DFT results

crystal; space group; expt.; method; compression modulus [GPa]
InAl₃O₆; R3̄; -; DFT-PBE; 203
Sn2NF4Cl; Pmmm; -; DFT (LDA); 73
TiNbO4; P-421m; -; MACE-MPA-0 (machine-learned potential); 195
wurtzite MgS; P6₃mc; MgS (Fm-3m): bulk modulus = 78.9 GPa (powder, high-pressure equation of state); DFT-PBE; 56
Ca₃NSb; Pm3̄m; -; MACE-MPA-0 (machine-learned potential); 59
fcc Al; -; bulk modulus = 76 GPa (fcc); EAM (force field); 79
Ag4CuPdIn2; Pmm2; -; SevenNet-0 (machine-learned potential); 96
BaPtCd; P-6m2; -; DFT-PBE; 44
InGaSb₂; Cm; -; PET-OMAD-S (machine-learned potential); 44
CsNaCd₈Sb₆; Pmmm; -; MACE-MPA-0 (machine-learned potential); 21
TaSi₂CGe₂; Cm; -; PET-OMAD-S (machine-learned potential); 114
CaY₆Li; P6̄m2; -; DFT-PBE; 31
ZrCu; Pm-3m; ZrCu (amorphous): bulk modulus = 101.2 GPa (metallic glass); DFT-PBEsol; 130
ErNbO₄; Cmmm; -; MACE-MPA-0 (machine-learned potential); 164
TaRu3; Pm-3m; -; DFT-PBE; 279
Li5InN2Te; P4/mmm; -; PET-OMat-S (machine-learned potential); 43